Computed values

MgZn2-type ScRe₂ by DFT-PBE => average volume per atom 17.3 Å³ per atom; vs lab value: volume = 17.23 Å³/atom (diffraction)
24R-silicon carbide, +0.75% strain applied along the [0001] axis by Tersoff (force field) => average volume per atom 9.8 Å³ per atom; vs lab value: unstrained SiC (24-layer polytype, R3m): volume = 10.37 Å³/atom (diffraction)
TiCu in P6̄m2, P = 4.5 GPa by DFT-r2SCAN => DOS within ~0.2 eV of EF 1.031 states/eV per atom, mean magnitude of the group velocity on the Fermi surface 3.055 10⁵ m/s
SbB5P6 in Cm by PBE+SOC => DOS within ~0.4 eV of EF 0.155 states/eV per atom